Calculated properties

(110)-oriented face-centered tetragonal In surface, 13.5-Å-thick slab / DFT (PBEsol) / work function φ 3.96 eV; vs experiment: In (I4/mmm): work function = 4.12 eV
Si4Sn3Ge (Pm) / GFN1-xTB (tight binding) / B0 67 GPa
intermetallic PdAg2 (C2/m, no. 12) / EAM (force field) / atomic volume 16.1 Å³/atom
β-GaS, 2D form, 2-layer / DFT-LDA / electron affinity (EA) 4.16 eV
yttrium indium nitride YIn3N4 (Pmmm, no. 47) / DFT (PBEsol) / DOS near EF (about ±0.4 eV) 0.030 states/eV per atom
(001)-oriented modified-fluorite RuO2 surface, 7.2-Å-thick slab / DFT (PBEsol) / average distance from each atom to its closest neighbor 1.904 Å / film thickness (nucleus to nucleus) 6.125 Å / shortest nearest-neighbor distance 1.839 Å
tantalum molybdenum nitride TaMoN (P4/nmm, no. 129), (100) face, 6.1-Å-thick slab / DFT (PBEsol) / E_surf 3.41 J m⁻²
sodium lithium vanadium oxide NaLiV2O6 (C2/c, no. 15), (001) face, 8.0-Å-thick slab / DFT (PBEsol) / average distance from each atom to its closest neighbor 1.789 Å / film thickness (nucleus to nucleus) 7.000 Å / shortest nearest-neighbor distance 1.628 Å
(100)-oriented HfTiGeSi3 surface (C2, no. 5), 6.5-Å-thick slab / DFT (PBE) (remark: doubtful: it includes the strain energy of another functional's geometry) / E_surf 1.67 J m⁻²
La2Hf2O7 pyrochlore / DFT (PBE) / crystal density 7.807 g/cm³ / average distance from each atom to its closest neighbor 2.170 Å / unit cell dimension a 10.83 Å / average distance d_avg from Hf to the 6 nearest atoms 2.104 Å; vs experiment: density = 7.84 g/cm³ (pyrochlore), a = 10.78 Å (pyrochlore)
FeTi2S4 (C2/m), (110) surface, 9.5 Å film / DFT (r2SCAN) (remark: doubtful) / DOS near EF (about ±0.2 eV) 0.565 states/eV per atom
tin platinum telluride SnPtTe4 (Imma, no. 74), (110) face, 11.4-Å-thick slab / DFT (PBEsol) / IP 4.86 eV
Sn2SiGeO8 (Immm, no. 71) / DFT (PBEsol) / conduction-band effective mass 0.23 m0
(11-20)-oriented intermetallic Au3AgIn surface (P3m1, no. 156), 9.2-Å-thick slab / DFT (PBE) / work function φ 4.61 eV
PbGeSi14 (P-42m, no. 111), In_Si (site 5 of 5), substitution level 1/28 / hybrid DFT (HSE06) (remark: doubtful) / net spin magnetic moment per cell 0.999 μ_B
intermetallic MnNi2 (I4/mmm, no. 139) / MEAM (force field) (remark: doubtful: it relaxed to a cell whose proportions differ from the given one's by over 8%) / atomic volume 11.4 Å³/atom
titanium iron antimonide TiFeSb4 (I422, no. 97), (100) face, 6.6-Å-thick slab / WC / work function φ 4.83 eV
Cs2Li2Br3Cl (P4mm, no. 99) / DFT (PBEsol) / atomic volume 31.2 Å³/atom
W3Ge2Si4, (100) thin film, ~12 Å slab cut parallel to {112} of the tetragonal parent structure, with Ta occupying the outermost Si sites / revPBE / DOS near EF (about ±0.2 eV) 0.384 states/eV per atom
In6Ga4P6Sb3As (Pm, no. 6) / DFT (PBE) / atomic volume 27.3 Å³/atom
GaB3Sb3P (R3m) / MACE-MPA-0 (machine-learned potential) / longitudinal wave velocity of the polycrystalline aggregate 5.122 km s⁻¹ / transverse elastic wave velocity in the polycrystal 2.546 km s⁻¹ / Debye temperature from elastic constants 320.3 K
(001)-oriented pyrite IrO2 surface, 4.9-Å-thick slab / SevenNet-0 (machine-learned potential) / E_surf 0.90 J m⁻²
(11-20)-oriented WZ AlAs surface, 16.2-Å-thick slab / DFT (PBE) / electron affinity (EA) 3.79 eV; vs experiment: AlAs (F-43m): electron affinity = 3.5 eV (300 K)
ordered AuAl1.25Ga0.75 (P-43m, no. 215) / DFT (PBEsol) / formation energy from the elements -0.38 eV atom⁻¹
(11-20)-oriented WC-type VN surface, 6.9-Å-thick slab / DFT (PBEsol) (remark: doubtful: it includes the strain energy of another functional's geometry) / E_surf 3.54 J m⁻²
SiP, Se_P (site 3 of 3) in a sheet, substitution level 1/18 / DFT-LDA (remark: doubtful: it includes the strain energy of another functional's geometry) / energy of substitution 0.82 eV
(010)-oriented ordered NiSi0.5Ge0.5 surface (Pmc21, no. 26), 17.2-Å-thick slab / PET-OMat-S (machine-learned potential) / E_surf 1.79 J m⁻²
Ag, (111) thin film, around 7 angstroms thick, outermost silver swapped out for cobalt / WC / DOS near EF (about ±0.2 eV) 2.046 states/eV per atom / spin polarization near the Fermi level -82.68 % / highest spin moment of any atom 1.976 μ_B
ordered MgSe0.75Te0.25 (Cm, no. 8) / DFT-LDA (remark: doubtful: it includes the strain energy of another functional's geometry) / formation energy from the elements -1.15 eV atom⁻¹
intermetallic La5Pb3 (P63/mcm, no. 193) / DFT (PBE) / DOS near EF (about ±0.4 eV) 1.097 states/eV per atom
ordered InP0.5Sb0.5 (R3m, no. 160) / DFT (PBEsol) / lowest zone-center optical phonon frequency (negative if imaginary) 39.75 1/cm
MgCdSe2 (R3m), (11-20) surface, 10.8 Å film / DFT (r2SCAN) / average distance from each atom to its closest neighbor 2.558 Å / film thickness (nucleus to nucleus) 9.008 Å / shortest nearest-neighbor distance 2.502 Å